{"compound": "Ga6N3P2As", "space_group": "P3m1", "system": "+2.4% biaxial strain in the (0001) plane", "method": "PET-OMat-S (machine-learned potential)", "mean atomic volume [Å³ per atom]": 17}
{"compound": "4H-metallic silver", "space_group": "P6_3/mmc", "method": "PBEsol", "mean atomic volume [Å³ per atom]": 17, "lab value": "volume = 18.04 Å³/atom (diffraction)"}
{"compound": "GaInAs2", "space_group": "P3m1", "method": "SevenNet-l3i5 (machine-learned potential)", "mean atomic volume [Å³ per atom]": 27}
{"compound": "Co2LiS4", "space_group": "Fd-3m", "method": "MACE-MPA-0 (machine-learned potential)", "mean atomic volume [Å³ per atom]": 16}
{"compound": "Sn2ScAuO6", "space_group": "Pmm2", "method": "PBEsol", "mean atomic volume [Å³ per atom]": 13}
{"compound": "PtPd3Ni2Si3", "space_group": "Amm2", "method": "PBEsol", "mean atomic volume [Å³ per atom]": 13}
{"compound": "Ge4S5Te3", "space_group": "Cm", "method": "PBEsol", "mean atomic volume [Å³ per atom]": 22}
{"compound": "PdAu", "space_group": "R-3m", "method": "EAM (force field)", "mean atomic volume [Å³ per atom]": 16}
{"compound": "Pb4GeSn3", "space_group": "P2", "system": "+1% uniaxial strain along [001]", "method": "PET-OMat-S (machine-learned potential)", "mean atomic volume [Å³ per atom]": 38}
{"compound": "Zn5S2Se2Te", "space_group": "I4mm", "method": "PET-MAD-S 1.6 (machine-learned potential)", "mean atomic volume [Å³ per atom]": 20}
{"compound": "NiIrSi2", "space_group": "Pmm2", "system": "+1% biaxial strain in the (001) plane", "method": "PBEsol", "mean atomic volume [Å³ per atom]": 13}
{"compound": "NbAl2MgO6", "space_group": "R32", "method": "r2SCAN", "mean atomic volume [Å³ per atom]": 9}
{"compound": "wurtzite gallium mononitride", "method": "PBEsol", "mean atomic volume [Å³ per atom]": 12, "lab value": "volume = 11.52 Å³/atom (diffraction)"}
{"compound": "PbCdO3", "space_group": "Pm-3m", "method": "PBEsol", "mean atomic volume [Å³ per atom]": 15}
{"compound": "gallium monosulfide (GaS)", "space_group": "I4/mcm", "method": "LDA", "mean atomic volume [Å³ per atom]": 19, "lab value": "GaS (P63/mmc): volume = 21.57 Å³/atom (diffraction)"}
{"compound": "Ti2MnO4", "space_group": "Fd-3m", "system": "+0.5% uniaxial strain along [110]", "method": "PBEsol", "mean atomic volume [Å³ per atom]": 11}
{"compound": "elemental tin (Sn)", "space_group": "Fd-3m", "system": "at 8 GPa", "method": "PET-MAD-S 1.6 (machine-learned potential)", "mean atomic volume [Å³ per atom]": 31, "lab value": "Sn (Fd-3m) at ambient pressure: volume = 34.19 Å³/atom (diffraction)"}
{"compound": "CuAu-ordered GaInP2", "space_group": "P-4m2", "method": "PBE+D3", "mean atomic volume [Å³ per atom]": 23}
{"compound": "TiCu", "space_group": "P-6m2", "system": "at 4.5 GPa", "method": "EAM (force field)", "remark": "doubtful: it relaxed to a cell whose proportions differ from the given one's by over 8%", "mean atomic volume [Å³ per atom]": 14, "lab value": "TiCu (P4/mmm) at ambient pressure: volume = 14.08 Å³/atom (diffraction)"}
{"compound": "2H-gallium monophosphide", "method": "r2SCAN", "mean atomic volume [Å³ per atom]": 20, "lab value": "GaP (F-43m): volume = 20.24 Å³/atom (diffraction)"}
{"compound": "Zr2TiC", "space_group": "P63/mmc", "system": "-1.6% biaxial strain in the (0001) plane", "method": "PET-OMat-S (machine-learned potential)", "mean atomic volume [Å³ per atom]": 17}
{"compound": "hexagonal GST147", "system": "+2% biaxial strain in the (0001) plane", "method": "rVV10", "mean atomic volume [Å³ per atom]": 34}
{"compound": "PbCdSSe", "space_group": "P3m1", "method": "PET-OMAD-S+D3(BJ) (machine-learned potential)", "mean atomic volume [Å³ per atom]": 30}
{"compound": "hafnium zirconate (HfZrO4)", "space_group": "P2_1/m", "method": "PBE", "mean atomic volume [Å³ per atom]": 11}
{"compound": "NbTi4N5", "space_group": "R-3m", "system": "+3% uniaxial strain along [0001]", "method": "SevenNet-0 (machine-learned potential)", "mean atomic volume [Å³ per atom]": 10}
{"compound": "NbTaCu2O6", "space_group": "R-3", "method": "PBEsol", "mean atomic volume [Å³ per atom]": 11}
{"compound": "Si2CGe", "space_group": "R3m", "system": "-0.5% biaxial strain in the (0001) plane", "method": "PBE", "mean atomic volume [Å³ per atom]": 15}
{"compound": "Ni3Co3FeMn", "space_group": "P-4m2", "system": "at 3 GPa", "method": "MACE-MPA-0 (machine-learned potential)", "mean atomic volume [Å³ per atom]": 11}
{"compound": "MoHfN2", "space_group": "P-6m2", "method": "optB88-vdW", "mean atomic volume [Å³ per atom]": 13}
{"compound": "SnNiZr10As4", "space_group": "I422", "method": "PBE", "mean atomic volume [Å³ per atom]": 20}
{"compound": "BaRbI3", "space_group": "Pnma", "method": "PBE", "mean atomic volume [Å³ per atom]": 50}
{"compound": "Ti2CO2", "space_group": "I-4m2", "method": "PBEsol", "mean atomic volume [Å³ per atom]": 13}